Simulation summary

Within LDA, cubic NaLiO [F4̄3m, no. 216] is found to have an atomic volume of 10.9 Å^3/atom.

anti-CdI2-type Ta₂C ((0001) in-plane biaxial strain of -3.6%) was studied in WC (remark: doubtful), where its mean carrier speed at the Fermi energy equals 3.895 10⁵ m/s.

wurtzite ZnS [P6₃mc, no. 186] was studied in Stillinger-Weber (force field), where its atomic volume equals 19.7 Å^3/atom. When it is measured, the volume is 19.81 Å³/atom (diffraction).

L11 PtCu [R-3m] (+1% biaxial strain in the (0001) plane) was studied in PET-MAD-S 1.6 (machine-learned potential) (remark: without LO-TO splitting), where its ω_max(Γ) equals 246 cm⁻¹.

Within GGA-PBEsol, HfTiC2 [I41/amd] is found to have an atomic volume of 11.1 Å^3/atom.

Within r²SCAN, tetragonal YAg₂B₂C [I4/mmm, no. 139] (at the lattice parameters of YNi₂B₂C) is found to have a density of states N(E) averaged over approximately EF ± 0.2 eV of 0.207 states/eV per atom, a free-carrier plasma energy averaged over all directions of 5.759 eV, an unscreened plasma energy in the basal plane of 5.885 eV, a Drude ħω_p (c-axis component) of 5.498 eV, an orientationally averaged ρλ figure of merit of 13.06 10⁻¹⁶ Ω m² and a bulk resistivity × MFP, basal plane of 12.25 10⁻¹⁶ Ω m².

tetragonal W₇Ta [P4̄m2, no. 115] was studied in EAM (force field) (remark: without LO-TO splitting), where its ω_max(Γ) equals 274 cm⁻¹.

Within r²SCAN, tetragonal YNi₂B₂C [I4/mmm, no. 139] ((001) in-plane biaxial strain of -2%) is found to have an atomic volume of 10.5 Å^3/atom.